compound	space group	functional	remark	result	lab value
BeCoSe₂O₆	C2	r²SCAN+U	-	largest atomic magnetic moment 2.56 Bohr magnetons; net magnetization 0.00 T; FM stabilisation energy against the most favourable competing order -8.4 meV per magnetic atom	-
Al₃AuAg₂Gd₃	P6̄2m	r2SCAN meta-GGA	-	largest atomic magnetic moment 7.20 Bohr magnetons; net magnetization 1.38 T; unsigned degree of spin polarisation at EF 11 %; FM stabilisation energy against the most favourable competing order 12 meV per magnetic atom	-
double perovskite NbEuBa₂O₆	I4/m	r2SCAN meta-GGA	the magnetic order is undecided	largest atomic magnetic moment 5.92 Bohr magnetons; net magnetization 0.45 T; FM stabilisation energy against the most favourable competing order 0.0 meV per magnetic atom	-
ScYGe	P4/nmm	r2SCAN meta-GGA	-	largest atomic magnetic moment 0.12 Bohr magnetons; net magnetization 0.06 T; unsigned degree of spin polarisation at EF 33 %; FM stabilisation energy against the most favourable competing order 5 meV per magnetic atom	-
Mn₂BaO₃	Immm	r²SCAN+U	-	largest atomic magnetic moment 4.03 Bohr magnetons; net magnetization 0.00 T; FM stabilisation energy against the most favourable competing order -79 meV per magnetic atom	ordered moment = 4.7 μB (for Mn, roughly, at 3 K, by neutron diffraction, on a powder)
CuTl₂F₄	P2₁/c	r²SCAN+rVV10	-	largest atomic magnetic moment 0.76 Bohr magnetons; net magnetization 0.10 T; FM stabilisation energy against the most favourable competing order 0.0 meV per magnetic atom	-
Mn₂Na₃O₅	P1	r²SCAN+U	-	largest atomic magnetic moment 3.31 Bohr magnetons; net magnetization 0.78 T; FM stabilisation energy against the most favourable competing order 0.9 meV per magnetic atom	-
TiZr₂I₆	P3̄m1	r²SCAN+rVV10	-	largest atomic magnetic moment 1.51 Bohr magnetons; net magnetization 0.00 T; unsigned degree of spin polarisation at EF 0.0 %; FM stabilisation energy against the most favourable competing order -106 meV per magnetic atom	-
PtRuHf₂	Fm3̄m	r2SCAN meta-GGA	-	largest atomic magnetic moment 0.22 Bohr magnetons; net magnetization 0.03 T; unsigned degree of spin polarisation at EF 2 %; FM stabilisation energy against the most favourable competing order 2 meV per magnetic atom	-
Al₅Mn₄Si₃	P4mm	r2SCAN meta-GGA	-	largest atomic magnetic moment 0.93 Bohr magnetons; net magnetization 0.00 T; unsigned degree of spin polarisation at EF 0.0 %; FM stabilisation energy against the most favourable competing order -14 meV per magnetic atom	-
K4GaCr2F12	I41md	r2SCAN meta-GGA	-	largest atomic magnetic moment 3.05 Bohr magnetons; net magnetization 0.00 T; FM stabilisation energy against the most favourable competing order -8 meV per magnetic atom	-
Mo₂Na₃Br₉	P6̄2m	r²SCAN+rVV10	-	largest atomic magnetic moment 1.85 Bohr magnetons; net magnetization 0.00 T	-
Cs2FeInF6	Fm-3m	r²SCAN+U	-	largest atomic magnetic moment 4.07 Bohr magnetons; net magnetization 0.00 T; FM stabilisation energy against the most favourable competing order -8 meV per magnetic atom	-
3R-AgNiO2	R-3m	r²SCAN+U	the magnetic order is undecided	largest atomic magnetic moment 1.26 Bohr magnetons; net magnetization 0.25 T; unsigned degree of spin polarisation at EF 100 %; FM stabilisation energy against the most favourable competing order 4 meV per magnetic atom	AgNiO2 (2H hexagonal, charge-ordered sqrt3 x sqrt3 cell, P6322): ordered moment = 1.522 μB (for Ni, 4 K, neutron powder diffraction)
ReFeAl2	P4/nmm	r2SCAN meta-GGA	-	largest atomic magnetic moment 1.05 Bohr magnetons; net magnetization 0.00 T; unsigned degree of spin polarisation at EF 0.0 %; FM stabilisation energy against the most favourable competing order -21 meV per magnetic atom	-
La3Cr2N6	I4/mmm	DFT (PBE)	-	largest atomic magnetic moment 0.75 Bohr magnetons; net magnetization 0.00 T; unsigned degree of spin polarisation at EF 0.0 %; FM stabilisation energy against the most favourable competing order -23 meV per magnetic atom	-
MnBa₃Se₅	I4/mcm	r²SCAN+rVV10	-	largest atomic magnetic moment 3.05 Bohr magnetons; net magnetization 0.00 T	-
MnTiP	Pnma	DFT (PBE)	-	largest atomic magnetic moment 1.71 Bohr magnetons; net magnetization 0.54 T; unsigned degree of spin polarisation at EF 7 %; FM stabilisation energy against the most favourable competing order 20 meV per magnetic atom	-
VOF	P2₁/m	r²SCAN+rVV10	-	largest atomic magnetic moment 1.56 Bohr magnetons; net magnetization 0.78 T	-
VBr₂	R3̄m	r²SCAN+rVV10	-	largest atomic magnetic moment 2.52 Bohr magnetons; net magnetization 0.00 T; FM stabilisation energy against the most favourable competing order -36 meV per magnetic atom	-
Au₇Sc₂₂Sm₄	R3̄	r2SCAN meta-GGA	4f moments left out; the magnetic order is undecided	largest atomic magnetic moment 0.32 Bohr magnetons; net magnetization 0.02 T; unsigned degree of spin polarisation at EF 25 %	-
Mn4FeIr	P4mm	r2SCAN meta-GGA	-	largest atomic magnetic moment 3.88 Bohr magnetons; net magnetization 0.42 T; unsigned degree of spin polarisation at EF 15 %	-
BeNiMn₂	Pmma	r²SCAN+rVV10	-	largest atomic magnetic moment 3.47 Bohr magnetons; net magnetization 0.00 T; unsigned degree of spin polarisation at EF 0.0 %; FM stabilisation energy against the most favourable competing order -123 meV per magnetic atom	-
CuCoLa₂I	P6̄m2	r2SCAN meta-GGA	-	largest atomic magnetic moment 1.49 Bohr magnetons; net magnetization 0.00 T; unsigned degree of spin polarisation at EF 0.0 %; FM stabilisation energy against the most favourable competing order -12 meV per magnetic atom	-
KFeF3	Cmmm	r²SCAN+U	-	largest atomic magnetic moment 3.46 Bohr magnetons; net magnetization 0.00 T; FM stabilisation energy against the most favourable competing order -43 meV per magnetic atom	KFeF3 (perovskite, Pm-3m): ordered moment = 4.4 μB (for Fe, neutron diffraction)
CrWCl6	P-31m	r²SCAN+U+rVV10	-	largest atomic magnetic moment 2.66 Bohr magnetons; net magnetization 0.00 T; FM stabilisation energy against the most favourable competing order -108 meV per magnetic atom	-
VCrO₄	Cmmm	r²SCAN+U	-	largest atomic magnetic moment 2.22 Bohr magnetons; net magnetization 0.60 T; unsigned degree of spin polarisation at EF 100 %; FM stabilisation energy against the most favourable competing order 17 meV per magnetic atom	VCrO4 (Cmcm): ordered moment = 2.1 μB (powder, for Cr, 4.2 K, low-resolution neutron diffraction)
Sr2CoCrO5	Ima2	r²SCAN+U	-	largest atomic magnetic moment 2.43 Bohr magnetons; net magnetization 0.47 T; unsigned degree of spin polarisation at EF 100 %; FM stabilisation energy against the most favourable competing order 6 meV per magnetic atom	-
V2O3(OH)2	C2/m	r²SCAN+U+rVV10	the magnetic order is undecided	largest atomic magnetic moment 0.79 Bohr magnetons; net magnetization 0.27 T; FM stabilisation energy against the most favourable competing order 1 meV per magnetic atom	-
SrFeO4	I41/a	r²SCAN+U	-	largest atomic magnetic moment 1.43 Bohr magnetons; net magnetization 0.00 T; FM stabilisation energy against the most favourable competing order -7 meV per magnetic atom	-
Pd₃Ni	I4/mmm	DFT (PBE)	-	largest atomic magnetic moment 0.96 Bohr magnetons; net magnetization 0.37 T; unsigned degree of spin polarisation at EF 77 %; FM stabilisation energy against the most favourable competing order 65 meV per magnetic atom	-
Mg4Fe3O8	Immm	r²SCAN+U	-	largest atomic magnetic moment 3.97 Bohr magnetons; net magnetization 0.47 T; FM stabilisation energy against the most favourable competing order -93 meV per magnetic atom	-